compound, symmetry, case, theory, remark, result, experiment
AgLiMn₂O₄, Pmm2, -, DFT (PBEsol), -, atomic volume 10.7 A^3/atom, -
NbN, I4₁md, -, DFT (r2SCAN), -, "theoretical direct gap E_g,dir 0.849 eV", -
PtNiGa2, P4/mmm, -, PET-OMat-S (machine-learned potential), -, frequency of the lowest Γ-point optical mode (negative values denote imaginary frequencies) 60.73 cm^-1, -
Sr2MgWO6, I4/m, at 10 GPa, HSE06@PBE, -, theoretical energy gap 4.86 eV, "Sr2MgWO6 (I4/m) at ambient pressure: band gap = 3.6 eV (powder, diffuse reflectance)"
Tl3AsO3, R3m, -, TPSS, -, electron band mass 0.57 m₀, -
ScTaO₄, C2/c, -, DFT (PBE), -, energy per atom referenced to the P4̄m2 structure -90.79 meV atom⁻¹, -
TaW₂N₃, P6̄m2, +1% uniaxial strain along [0001], DFT (PBEsol), -, average transverse strain -0.258 %, -
GaP, -, -, DFT-LDA, -, atomic volume 19.7 A^3/atom, volume = 20.24 Å³/atom (diffraction)
Ti₃N₂O₃, Cm, -, DFT (PBE), -, electron band mass 0.88 m₀, -
wurtzite GaAs, -, -1.6% uniaxial strain along [1-100], DFT (PBEsol), without LO-TO splitting, top zone-centre optical mode 272 cm^-1, "GaAs (P63mc): highest zone-centre phonon = 267 cm⁻¹ (nanostructure, Raman scattering at room temperature)"
ZrHf₂IrSi₄, Pm, -, PET-OMat-S (machine-learned potential), -, atomic volume 16.4 A^3/atom, -
Ge₂SbGaS₅, P3m1, -, rev-vdW-DF2, -, E_form -0.42 eV/atom, -
La2O3, P6/mmm, +1% biaxial strain in the (0001) plane, DFT (PBEsol), -, out-of-plane strain normal to (0001) -0.391 %, -
BaNiFeF7, C2, -, PBE+U, -, total magnetic moment per atom 0.00 Bohr magnetons per atom, -
GeSi₂O₆, C2, -0.8% uniaxial strain along [001], rigid-ion Morse (force field), -, ΔE vs. the undeformed cell 0.208 meV atom⁻¹; tension-positive uniaxial stress -0.590 GPa, -
elpasolite Cs2LiLaCl6, Fm-3m, +2.25% shear strain between [001] and [110], hybrid DFT (HSE06), -, theoretical energy gap 6.31 eV, -